- Mg2Pd4Sn3 (C2/m): r2SCAN DOS near E_F (about ±0.2 eV) 0.336 states/eV per atom
- Ni5Si (Cmmm), (010) face, d_slab = 20.4 Å: HSE06 DOS near E_F (about ±0.2 eV) 0.319 states/eV per atom, spin polarization near the Fermi level -1.91 %, maximum local spin moment 0.776 Bohr magnetons
- WCr (Imma): BLYP DOS near E_F (about ±0.2 eV) 0.629 states/eV per atom, average Fermi velocity 5.424 10⁵ m/s
- La2Ni2Ga (Cmmm), (110) surface, 11.3 Å film: r2SCAN DOS near E_F (about ±0.2 eV) 0.688 states/eV per atom
- GaZn2Hf2 (Cmmm), (110) face, d_slab = 8.0 Å: r2SCAN DOS near E_F (about ±0.2 eV) 0.796 states/eV per atom
- AuMgBa2 (R3m), (11-20) face, d_slab = 14.2 Å: HSE06 DOS near E_F (about ±0.2 eV) 0.741 states/eV per atom
- WTi2B2 (P4/mbm), (100) face, d_slab = 9.0 Å: LDA DOS near E_F (about ±0.2 eV) 0.662 states/eV per atom
- FeF2 (C2/m): PBEsol (remark: not the ground state) DOS near E_F (about ±0.2 eV) 0.516 states/eV per atom, spin polarization near the Fermi level -100 %, maximum local spin moment 3.530 Bohr magnetons; vs experiment: FeF2 (rutile, P42/mnm): ordered moment = 4.05 μB (powder, for Fe, neutron diffraction)
- Zn3NiRh2 (P-3m1), (10-10) face, d_slab = 3.6 Å: HSE12s DOS near E_F (about ±0.2 eV) 0.317 states/eV per atom
- MoGeO2 (R-3m), (11-20) face, d_slab = 8.4 Å: r2SCAN DOS near E_F (about ±0.2 eV) 0.261 states/eV per atom
- BaCoRhGe2 (I-4m2), (100) surface, 6.1 Å film: optPBE-vdW DOS near E_F (about ±0.2 eV) 0.525 states/eV per atom
- LaZn4 (Cmcm), (110) surface, 21.3 Å film: r2SCAN (remark: doubtful) DOS near E_F (about ±0.2 eV) 0.564 states/eV per atom
- Cu2Ag3Au2 (Cmmm), (110) face, d_slab = 12.0 Å: r²SCAN+SOC DOS near E_F (about ±0.2 eV) 0.278 states/eV per atom
- Lu2PbCl2 (R-3m): vdW-DF-cx DOS near E_F (about ±0.2 eV) 0.198 states/eV per atom
- Sr2Sc2Bi2S (I4/mmm), (100) surface, 4.9 Å film: LDA DOS near E_F (about ±0.2 eV) 1.320 states/eV per atom
- Cr2B (Fddd), (010) surface, 5.5 Å film: r²SCAN+rVV10 DOS near E_F (about ±0.2 eV) 0.822 states/eV per atom
- Au6SrSi (R-3m), (10-10) face, d_slab = 9.7 Å: HSEsol (remark: doubtful) DOS near E_F (about ±0.2 eV) 0.280 states/eV per atom
- SnCu2Au2 (P4/mbm), (100) face, d_slab = 3.5 Å: r2SCAN (remark: doubtful) DOS near E_F (about ±0.2 eV) 0.336 states/eV per atom
- Ca2Pd6Sb (C2/m), (100) surface, 14.2 Å film: PBEsol DOS near E_F (about ±0.2 eV) 0.457 states/eV per atom
- TaTi2Ge2 (P4/mbm): HSE06 DOS near E_F (about ±0.2 eV) 0.333 states/eV per atom
- PdBaP (I4_1md), (100) face, d_slab = 8.7 Å: r²SCAN+SOC DOS near E_F (about ±0.2 eV) 0.692 states/eV per atom
- AlPt, (110) thin film, thickness ~9 Å, Ga replacing the outermost Al atoms: PBEsol DOS near E_F (about ±0.2 eV) 0.441 states/eV per atom
- ZrY2As3 (I4/mmm): r2SCAN DOS near E_F (about ±0.2 eV) 0.277 states/eV per atom
- CrTiN (P4/nmm): HSE06 DOS near E_F (about ±0.2 eV) 0.436 states/eV per atom
- ZnRhZrMg (F-43m): WC DOS near E_F (about ±0.2 eV) 0.712 states/eV per atom, average Fermi velocity 4.130 10⁵ m/s
- La2Al2Ge (Cmcm), (100) surface, 6.1 Å film: rMS-RPBEl (remark: doubtful: the cells may differ in a second way, such as a distortion that only some of them made, so their differences needn't come from the stated change) DOS near E_F (about ±0.2 eV) 0.614 states/eV per atom
- IrFe2 (C2/m), (100) face, d_slab = 4.2 Å: r2SCAN DOS near E_F (about ±0.2 eV) 0.772 states/eV per atom, spin polarization near the Fermi level -51.17 %, maximum local spin moment 3.196 Bohr magnetons
- Rh2BaSb (R-3m): PBEsol DOS near E_F (about ±0.2 eV) 0.421 states/eV per atom, average Fermi velocity 4.247 10⁵ m/s, Hill-averaged shear modulus G_H 26.25 GPa, Hill-averaged Young's modulus 69.95 GPa, second-order elastic constant C11 156.2 GPa, second-order elastic constant C12 68.42 GPa
- Co3RhRu2 (P3m1): PBEsol DOS near E_F (about ±0.2 eV) 0.975 states/eV per atom, spin polarization near the Fermi level -14.39 %, Hill-averaged shear modulus G_H 141.4 GPa, Hill-averaged Young's modulus 361.5 GPa, second-order elastic constant C11 491.1 GPa, second-order elastic constant C12 180.4 GPa
- Ga5PtSc3 (P-62m), (10-10) face, d_slab = 17.2 Å: HSEsol DOS near E_F (about ±0.2 eV) 0.307 states/eV per atom
- MnP-type palladium monosilicide (Pnma), (110) face, d_slab = 7.3 Å: r²SCAN+SOC DOS near E_F (about ±0.2 eV) 0.288 states/eV per atom
- In5Ag2Sr, (010) thin film, around 12 Å in thickness, indices relative to the ordered structure's axes: HSE06 DOS near E_F (about ±0.2 eV) 0.325 states/eV per atom